r2SCAN gives Sc2Fe3Ir [P6_3/mmc, #194] a net moment of 1.06 μB per atom.
a calculation of effective masses (r²SCAN on HSE06's structure, without spin-orbit coupling) predicts that Na2ZnPtO4 [P2/c] has a density-of-states mass of the electrons of 2.89 mₑ, a density-of-states mass of the holes of 3.21 mₑ, a mean hole mass of 3.36 mₑ, an electrons' least distance to the next band, among the states near their edge of 0.00 eV, an electron mass in the lightest direction of 0.84 mₑ and an electron mass in the heaviest direction of 5.50 mₑ.
r2SCAN gives GdBiSe3 [Pnma, #62] an energy of formation of -1.24 eV per atom.
r²SCAN+rVV10 predicts that MgZn2P2 [P-3m1] has a density of 4.21 g/cm³, an energy above competing phases of -36 meV/atom and a cohesive energy of 2.94 eV/atom.
r2SCAN predicts that GaAl3 [Pm-3m] has a volume of 16.1 Å³ per atom.
HSE06 predicts that GaAlS3 [Pnma, #62] has a computed band gap of 3.81 eV.
r2SCAN predicts that Hf6Ni7Al16 [Fm-3m, #225] has a bulk modulus of 146 GPa.
HSE06 gives TbP3S6 [P21/m] (remark: 4f levels left out) a computed least direct gap of 0.99 eV.
a search for surface states (r²SCAN+rVV10) gives ZnGeSbAs [Cc] (remark: may differ on a face or cut of like energy; a narrow gap among heavy atoms, without spin-orbit coupling) a computed reach of empty surface states into the gap of 0.19 eV, a computed reach of filled surface states into the gap of 0.00 eV and a computed part of the gap that surface states fill of 0.19 eV.
r²SCAN+rVV10 gives olivine-type Mg2GeSe4 a volume of 23.7 Å³ per atom.
Measurements on Li2ZnSiS4 (orthorhombic) find a band gap of 3.9 eV. HSE06 predicts that Li2ZnSiS4 [Pc, #7] has a computed band gap of 4.68 eV.
Experiment gives TmMgGa (P-62m) a volume of 21.75 Å³/atom (diffraction). r2SCAN predicts that TmMgGa [P-62m, #189] has a volume of 21.6 Å³ per atom.
a fit to the RPA's screening (on r²SCAN's bands) gives Al2SiTe [I-42d, #122] an inverse range of the screening of 1.14 Å⁻¹.
r2SCAN gives Lu2MoTc3 [P6_3/mmc, #194] a density of 11.39 g/cm³, an energy above competing phases of -4 meV/atom, a cohesive energy of 5.73 eV/atom and a states at Fermi level of 0.70 per eV per atom.
r2SCAN gives Y6IrO12 [R-3] a bulk modulus of 155 GPa.
r2SCAN predicts that Sc5Sb4Se [Immm, #71] has a volume of 24.4 Å³ per atom.
r2SCAN predicts that the (211) surface of V8Cr [I4/mmm, #139] has a surface energy of 2.72 J/m².
LDA predicts that Ti4TaN4 [I4/m, #87] has a bulk modulus of 288 GPa.
r2SCAN gives the (103) surface of CaPdCu [Imma] a work function of 3.19 eV.
r2SCAN gives DyScTe [P4/nmm] (remark: 4f moments left out; the magnetic order is undecided) a net moment of 0.00 μB per atom.
r2SCAN predicts that the (310) surface of Sr2Al2O5 [Ima2] has a surface energy of 1.21 J/m².
HSE06 predicts that YCr(BO3)2 [R-3, #148] has a computed least direct gap of 5.18 eV.
the study of a defect (r²SCAN, against HSE06's band edges, with one trapped carrier's self-interaction removed) gives a Ti_{Mo} center in Cu2MoO4 [Fddd, #70] a defect's formation energy in mid-gap, under the growth that favours it of 1.65 eV.
r²SCAN+U predicts that Cu2Sc2O5 [Pna2_1, #33] has an energy of formation of -2.53 eV per atom.